A free-standing 2D crystal of Ge2SeTe was studied in r2SCAN+rVV10, where its unit-cell edge length a equals 4.034 Å, its b-axis lattice constant equals 4.351 Å, its mean nearest-neighbour distance equals 2.613 Å, its out-of-plane distance between the outermost atoms equals 8.755 Å, its shortest bond length from Te to its first coordination sphere equals 2.762 Å and its largest Te–ligand distance in the first coordination shell equals 3.478 Å.
Within EAM (force field), Pt3Cu5 in No. 187 is found to have an arithmetic mean of the Voigt and Reuss shear moduli of 32.95 GPa, a Hill Young's modulus EH of 92.98 GPa, a stiffness matrix element C11 of 215.7 GPa, a stiffness matrix element C12 of 181.9 GPa, a stiffness matrix element C13 of 109.8 GPa and a stiffness matrix element C33 of 329.9 GPa.
Sn2Ba2Se3Te3 in No. 187 was studied in DFT (PBEsol), where its ΔHf equals -0.79 eV/atom.
AgCuS in Cmcm (+1.5% biaxial strain in the (100) plane) was studied in DFT (PBEsol), where its largest Ag–ligand distance in the first coordination shell equals 2.416 Å.
Within HSE06@PBE, ilmenite sodium bismuthate in No. 148 (+1.8% [11-20]/[1-100] shear strain) is found to have a calculated band gap of 2.58 eV. In experiments on unstrained NaBiO3 (R-3), the band gap is 2.62 eV.
Within HSE06 hybrid DFT, Cd8SSe4Te3 in P3m1 is found to have a calculated band gap of 0.82 eV.
SnPbTeSe in Cm was studied in DFT (PBE), where its average of the 3 shortest interatomic distances from the Pb site equals 3.115 Å.
Within DFT (PBEsol), Hf2GeO6 in P-3m1 (remark: doubtful) is found to have a CBM effective mass of 0.82 m_e.
GST in No. 8 (+3% uniaxial strain parallel to [001]) was studied in DFT (PBE), where its largest Ge–ligand distance in the first coordination shell equals 3.470 Å and its average transverse strain equals -0.492 %.
Within DFT-LDA, TiAlO3 in R3c is found to have a net magnetic moment μ of 0.20 μ_B/atom.
Within HSE06 hybrid DFT, a sheet of HgI2 is found to have a calculated band gap of 2.89 eV.
wolframite nickel tungstate (-1.2% uniaxial strain parallel to [100]) was studied in DFT (PBE), where its volume equals 10.9 Å^3/atom. Experimentally, unstrained NiWO4 (P2/c) has a volume of 10.65 Å³/atom (diffraction).
WSeTe in No. 164 was studied in r2SCAN+rVV10 (remark: doubtful: it includes the strain energy of another functional's geometry), where its ΔHf equals -0.29 eV/atom.
Within SevenNet-l3i5 (machine-learned potential), GaScAl2O6 in Imm2 (remark: doubtful: the cell is unstable against strain in DFT) is found to have an arithmetic mean of the Voigt and Reuss shear moduli of 59.60 GPa, a Hill Young's modulus EH of 162.1 GPa, a ν (Hill average) of 0.360, a longitudinal wave velocity of the polycrystalline aggregate of 7.712 km/s, an isotropic aggregate VS of 3.610 km/s and a ΘD (elastic) of 569.1 K.
Within PET-OMAD-S (machine-learned potential), K2Cd3Te4 in P-43m (at 1 GPa) is found to have a volume of 37.2 Å^3/atom.
PtMn3O in No. 115 (keeping the Mn3PtN lattice) was studied in DFT (PBEsol), where its DOS near EF (about ±0.4 eV) equals 1.015 states/eV per atom and its highest spin moment of any atom equals 2.930 μ_B.
macedonite (lead titanate) ((110) in-plane biaxial strain of +2%) was studied in DFT (PBEsol), where its harmonic mean of the directional hole effective masses equals 0.511 m_e, its strain energy equals 5.659 meV/atom and its mean in-plane normal stress in the tension-positive convention equals 3.533 GPa.
Zn2Cd4S3Se3 in No. 156 was studied in PET-OMat-S (machine-learned potential), where its volume equals 25.9 Å^3/atom.
Within mBJ, Zn3Cd3MgO7 in No. 8 (under uniaxial strain of +1.6% in the [001] direction, other dimensions fixed) is found to have a calculated lowest direct band-gap energy E_dir of 2.000 eV.
anti-CdI2-type dititanium oxide ((0001) in-plane biaxial strain of +1.5%) was studied in DFT (PBE), where its DOS near EF (about ±0.2 eV) equals 0.366 states/eV per atom.
4H-SiC in P63mc (started as P63mc (form 2)) was studied in DFT (PBE), where its energy per atom referenced to the P3m1 structure equals -0.32 meV/atom.
Within DFT (PBEsol), Zn2SnMgO4 in No. 156 is found to have a ΔHf of -1.62 eV/atom.
InScN2 in No. 123 (+2.25% [100]/[001] shear strain) was studied in DFT (PBEsol) (remark: without LO-TO splitting), where its highest-frequency Γ mode without LO–TO splitting equals 508 1/cm.
CsCl-type AlIr was studied in DFT-LDA, where its avg. Fermi velocity vF equals 4.380 10⁵ m/s.